Simulation summary

crystal & space group & functional & remark & total magnetic moment per atom [μB per atom] & experiment \\
\hline
FeCoRh2 & Fm-3m & r²SCAN & - & 1.89 & - \\
LaCrSe$_3$ & Pnma & r²SCAN & - & 0.00 & - \\
c-ZrO$_2$ & - & HSE06 & - & 0.00 & - \\
La2Mn3N4 & P-1 & r²SCAN & - & 0.00 & - \\
anti-PbCl2-type Cs$_2$Se & - & r2SCAN+rVV10 & - & 0.00 & - \\
Fe$_2$AlB$_2$ MAB phase & - & GGA-PBE & - & 0.53 & saturation moment per atom 0.5 μB (orthorhombic AlFe2B2 type, powder, SQUID magnetometry) \\
RbScS$_2$ & R$\bar{3}$m & GGA-PBE & - & 0.00 & - \\
Na$_2$MnTeO$_6$ & P2$_1$/c & GGA-PBE & - & 0.30 & - \\
Gd3HgN & Pm-3m & r²SCAN & - & 0.00 & - \\
BaNiSb & P6$_3$/mmc & r2SCAN+rVV10 & the magnetic order is undecided & 0.08 & - \\
Ti$_2$Be$_3$Ge & R$\bar{3}$m & r²SCAN & - & 0.00 & - \\
Na$_2$Ba(O$_2$)$_2$ & C2/m & r²SCAN & - & 0.00 & - \\
LiAgIn$_2$Te$_4$ & Pc & r²SCAN & - & 0.00 & - \\
MnO & Pbca & r²SCAN & - & 0.00 & - \\
NaNi$_2$InF$_8$ & C2/m & r2SCAN+U & the magnetic order is undecided & 0.33 & - \\
Hg$_2$TaAsO$_6$ & P312 & r²SCAN & - & 0.00 & - \\